DFT results

We ran GGA-PBE on Y₃Ti₃Al₂C₂ [Cmm2, orthorhombic] and found that its lattice constant a is 6.415 Å, its lattice constant b is 6.417 Å and its lattice constant c is 9.121 Å. When substitutional Pt in alpha-Co [P6₃/mmc, hexagonal] (6.25% Pt-doped) is calculated with GGA-PBEsol, the lattice constant a is 2.483 Å, the lattice constant c is 4.000 Å, the mean distance from the doped site to its 12 nearest neighbours is 2.514 Å and the change in volume per atom is 3.349 %. We ran r²SCAN on a Ge-on-As substitution in SrPd₂As₂ [I4/mmm, tetragonal] (1/10 substitution) and found that its lattice constant a is 4.403 Å, its lattice constant c is 10.28 Å, its mean distance from the doped site to its 5 nearest neighbours is 2.505 Å and its change in volume per atom is 0.036 %. We ran r2SCAN+rVV10 on TlI [Cmcm] and found that its lattice constant a is 4.595 Å, its lattice constant b is 12.85 Å and its lattice constant c is 5.174 Å. In the lab, it shows a = 4.582, b = 12.92, c = 5.251 Å (diffraction, on the paper's own axes).